* perovskite ZnGeO3 (Pnma), (100) surface plane, 5.1 Å film: GGA-PBEsol E_vac − E_VBM 6.5 eV
* CaSnO3 (R-3), (10-11) surface, 13.6 Å film: HISS+SOC E_vac − E_VBM 6.7 eV; vs experiment: CaSnO3 (Pnma): ionisation energy 8.207 eV (film, 17 nm, in situ UPS)
* lithium niobate-type TiMgO3, (11-20) surface plane, 10.1 Å film: DFT-LDA E_vac − E_VBM 7.3 eV
* HgBaKSb (F-43m), (110) surface plane, 14.4 Å film: r²SCAN+rVV10 E_vac − E_VBM 3.1 eV
* ordered GeS0.5Te0.5 (Pmc21), 2D slab, 2 layers: DFT-LDA (remark: doubtful) E_vac − E_VBM 4.6 eV
* Be3N2 (P63/mmc), (10-10) surface plane, 7.4 Å film: N12-SX E_vac − E_VBM 5.6 eV
* CsBr2 (I4/mmm), (100) surface plane, 12.2 Å film: HLE17 E_vac − E_VBM 6.5 eV
* Tl2SeBr6 (I4/m), (101) surface plane, 5.9 Å film: r²SCAN E_vac − E_VBM 7.0 eV
* SrN6 (Fddd), (010) surface plane, 14.4 Å film: HSE E_vac − E_VBM 6.3 eV
* ReMoTaS6, neutral sulfur vacancy defect (next to 1 Re and 2 Ta) in a sheet, 27-atom cell: HSE E_vac − E_VBM 6.0 eV
* Cs2VF4 (I4/mmm), (001) surface, 14.6 Å film: r²SCAN (remark: not the ground state) E_vac − E_VBM 0.9 eV
* SrPtH4 (Immm), (001) surface, 14.0 Å film: r²SCAN E_vac − E_VBM 6.2 eV
* KTe (P63/mmc), (11-20) surface plane, 13.9 Å film: DFT-LDA E_vac − E_VBM 3.9 eV
* Zn5S2SeTe2 (R3m), (11-20) surface plane, 6.0 Å film: HSE E_vac − E_VBM 6.1 eV
* MgZn2SSe2 (I-4m2), (100) surface, 4.0 Å film: r²SCAN E_vac − E_VBM 6.3 eV
* TiZr2Se6 (P-31m), 2D slab, 2 layers: rev-vdW-DF2 E_vac − E_VBM 5.6 eV